| compound | space group | system | method | remark | result | experiment |
|---|---|---|---|---|---|---|
| rhombohedral Al2AgCu4 | R3m, no. 160 | - | EAM (force field) | - | bulk modulus 105 GPa | - |
| Nb5Cu | P4/mmm | - | BLYP | - | computed band gap 0.0 eV | - |
| Sc3Tl | Pm-3m | - | vdW-DF-cx | - | energy of formation -0.2 eV/atom | - |
| YCoIn | C2/m | - | r2SCAN+rVV10 | doubtful: it includes the strain energy of another functional's geometry | energy of formation -0.3 eV/atom | - |
| orthorhombic ZrSc2Ti3Sn3 | Amm2, no. 38 | - | PET-MAD-S 1.6 (machine-learned potential) | doubtful: it relaxed to a cell whose proportions differ from the given one's by over 8% | lowest optical phonon at the zone centre (negative if imaginary) 87.99 cm⁻¹ | - |
| trigonal In5Ga3Se7S | P3m1, no. 156 | +0.8% biaxial strain in the (0001) plane | TASK | - | computed smallest direct gap 1.422 eV | - |
| tetragonal GaIn4As2Sb3 | I-4m2, no. 119 | - | DFT (PBEsol) | - | volume 31 Å³/atom | - |
| trigonal Cs2NiTeO6 | P-3m1, no. 164 | at 16 GPa | GW (G0W0 from r2SCAN) | - | computed smallest direct gap 4.075 eV | - |
| tetragonal Ni5PbAs | P4/mmm, no. 123 | on the lattice of Ni5GeAs | DFT (PBEsol) | - | density of states within about 0.2 eV of the Fermi level 0.569 states/eV per atom | - |
| orthorhombic CsPo | Pbam, no. 55 | - | DFT (r2SCAN) | - | volume 49 Å³/atom | - |
| orthorhombic NbNi2Al8 | Immm, no. 71 | +1.5% biaxial strain in the (100) plane | DFT-LDA | doubtful: the average over energy may be far from the value at the Fermi level itself, and can even change the other way | density of states within about 0.4 eV of the Fermi level 0.320 states/eV per atom | - |
| tetragonal SrPbSn2O6 | P4/nbm, no. 125 | - | MACE-MPA-0 (machine-learned potential) | - | volume 14 Å³/atom | - |
| tetragonal TiMo | P4/nmm, no. 129 | - | hybrid DFT (HSE06) | - | density of states within about 0.2 eV of the Fermi level 1.038 states/eV per atom; mean Fermi velocity 3.947 10⁵ m/s | - |
| Pt2CoNiAl4 | P4mm | - | hybrid DFT (HSE06) | - | computed band gap 0.0 eV | - |
| tetragonal Pb3Hg2S3Te2 | I-4m2, no. 119 | - | hybrid DFT (HSE06) | - | computed smallest direct gap 1.491 eV | - |
| monoclinic SnReS2Se2 | C2/m, no. 12 | - | rVV10 | doubtful: it relaxed to a cell whose proportions differ from the given one's by over 8% | energy of formation -0.3 eV/atom | - |
| alpha-arsenic | - | +1.5% uniaxial strain along [11-20] | r2SCAN+rVV10 | - | volume 22 Å³/atom | unstrained As (R-3m): volume 21.33 Å³/atom (78 K, diffraction) |
| orthorhombic beryllium silicon nitride | Pca2_1, no. 29 | - | DFT (PBEsol) | - | computed smallest direct gap 4.371 eV | - |
| monoclinic SnIrSSe3 | Pm, no. 6 | - | r2SCAN+rVV10 | - | mean distance from the Ir site to its 6 nearest neighbours 2.457 Å | - |
| tetragonal Ti5Fe4Rh | P4/mmm, no. 123 | - | TM | - | computed band gap 0.0 eV | - |
| cubic Li2CaGe | Fm-3m, no. 225 | - | PET-OMAD-S (machine-learned potential) | - | shear modulus (Hill average) 23.08 GPa; Young's modulus (Hill average) 57.93 GPa; elastic constant C11 61.56 GPa; elastic constant C12 28.36 GPa; elastic constant C44 28.78 GPa; Poisson's ratio (Hill average) 0.255 | - |
| Ru4Rh3Co | Pm | +1.6% biaxial strain in the (001) plane, other dimensions held | DFT (r2SCAN) | - | net moment 0.3 μB/atom | - |
| tetragonal ZnSn2O3 | P4mm, no. 99 | - | HSE06+D3(BJ) | - | computed band gap 1.8 eV | - |
| monoclinic Ca2GaSe4 | P2_1/c, no. 14 | - | DFT (PBEsol) | - | mean electron mass 0.45 m_e | - |
| tetragonal Nb3Ta5 | P4/mmm, no. 123 | on the lattice of V3Ta5 | DFT (r2SCAN) | - | density of states within about 0.2 eV of the Fermi level 1.180 states/eV per atom | - |
| orthorhombic CuHg2AlTe4 | Pmn2_1, no. 31 | -3% uniaxial strain along [100], other dimensions held | hybrid DFT (HSE06) | - | computed smallest direct gap 0.957 eV; median energy of the optical transitions 4.327 eV | - |
| tetragonal Ag2CdSiSe4 | I-42m, no. 121 | - | MS0 | - | mean electron mass 0.11 m_e | - |
| Hg3Ag | Pmm2 | - | SevenNet-l3i5 (machine-learned potential) | doubtful: it relaxed to a cell whose proportions differ from the given one's by over 8% | energy of formation 0.1 eV/atom | - |
| orthorhombic La4GeSi3 | Pmm2, no. 25 | -1.5% biaxial strain in the (001) plane | r2SCAN+SOC | - | density of states within about 0.2 eV of the Fermi level 0.840 states/eV per atom | - |
| triclinic Sn2S3Se | P1, no. 1 | - | HSE06+D3 | - | density 4.650 g/cm³; mean distance to the nearest neighbour 2.579 Å | - |
| tetragonal dimanganese boride | I4/mcm, no. 140 | +3% uniaxial strain along [100] | DFT (PBEsol) | - | volume 9 Å³/atom | unstrained Mn2B (I4/mcm): volume 9.29 Å³/atom (diffraction) |
| tetragonal hafnia | - | - | MACE-MPA-0 (machine-learned potential) | - | energy of formation -3.7 eV/atom | HfO2 (phase not stated): formation enthalpy -1118 kJ/mol |